In the lab, CaF2 (Fm-3m) shows a smallest direct gap of 12.1 eV (far-UV reflectance).
Task: estimate the PBE+D3 result for fluorite calcium fluoride.
Answer: calculated E_g^dir 7.361 eV

Task: estimate the GGA-PBE result for Cd₄Li₂NiPt [R3̄m].
Answer: formation energy per atom -0.29 eV atom⁻¹

Task: estimate the GGA-PBEsol result for Cd3ZnS2Se2 [Pm] (+1.2% biaxial strain in the (001) plane).
Answer: harmonic mean of the directional hole effective masses 0.214 m0, strain-induced change in total energy 1.931 meV atom⁻¹ and average in-plane stress (tensile positive) 1.180 GPa

In the lab, Cd0.5Zn0.5Se (alloy, F-43m) shows a band gap of 2.1 eV (experimental value quoted from Adachi's 2009 compilation).
Q: What does HSE06@PBE give for ordered Cd₀.₅Zn₀.₅Se [Pmc2₁]?
A: The calculated bandgap energy is 1.62 eV.

Q: What does LDA give for ordered Hf₀.₅Ti₀.₅N [P6̄m2] ((112̄0) plane strained biaxially by -2%) (remark: doubtful)?
A: The Fermi velocity averaged over the Fermi surface is 4.378 10⁵ m/s.

Q: What does SevenNet-0 (machine-learned potential) give for nickel diarsenide [Pa3̄] (constrained to the PtAs₂ lattice)?
A: The polycrystalline longitudinal elastic wave velocity v_l is 3.892 km/s, the transverse sound velocity v_t of the polycrystalline aggregate is 1.935 km/s and the θ_D from the mean sound velocity is 244.3 K.

Q: What does GGA-PBE give for NbO₈Ti₂W [P2/m] ((010) biaxial strain, ε_∥ = +2%, ε_⊥ = 0)?
A: The average DOS within approximately ±0.4 eV of the Fermi level is 0.528 states/eV per atom, the strain-induced change in total energy is 13.71 meV atom⁻¹ and the average in-plane stress (tensile positive) is 9.133 GPa.

Q: What does MACE-MPA-0+D3(BJ) (machine-learned potential) give for 2H-tin(IV) sulfide (+2.25% shear, axes [112̄0] and [0001])?
A: The minimum optical phonon frequency ω_min at the Γ point (imaginary modes negative) is 198.6 cm-1.

Task: estimate the GGA-PBE result for AlLa₂LuO₆ [R3̄] ((0001) biaxial strain, ε_∥ = -2.25%, ε_⊥ = 0).
Answer: calculated E_g^dir 4.535 eV

When NaBr (Fm-3m) is measured, the static permittivity is 5.78 (4.2 K).
Q: What does PBE+D3(BJ) give for rock-salt sodium bromide [Fm3̄m]?
A: The static relative permittivity is 6.1.

Task: estimate the EAM (force field) result for Al₃CuPt [P3m1] ((0001) plane strained biaxially by +1%).
Answer: atomic volume 16.0 A^3/atom

Experimentally, NiPt (P4/mmm) has a formation enthalpy of -19 kJ/mol (298 K, calorimetry).
Q: What does WC give for NiPt [R3̄m] (remark: doubtful: it includes the strain energy of another functional's geometry)?
A: The formation energy per atom is -0.03 eV atom⁻¹.

Q: What does WC give for CoMnNi₆ [P4/mmm]?
A: The net magnetic moment μ is 1.12 Bohr magnetons per atom.

Task: estimate the revTPSS result for hexagonal CsMgCl3 [P63/mmc] (-4.5% biaxial strain in the (0001) plane).
Answer: atomic volume 26.9 A^3/atom

Q: What does SevenNet-l3i5 (machine-learned potential) give for Pd₃Ti₂ [Cmcm] (+2.4% shear, axes [010] and [001])?
A: The strain-induced change in total energy is -0.043 meV atom⁻¹ and the σ_shear is -0.043 GPa.

Q: What does GGA-PBE give for NbO₄Zr [R3̄m]?
A: The average DOS within approximately ±0.2 eV of the Fermi level is 0.952 states/eV per atom.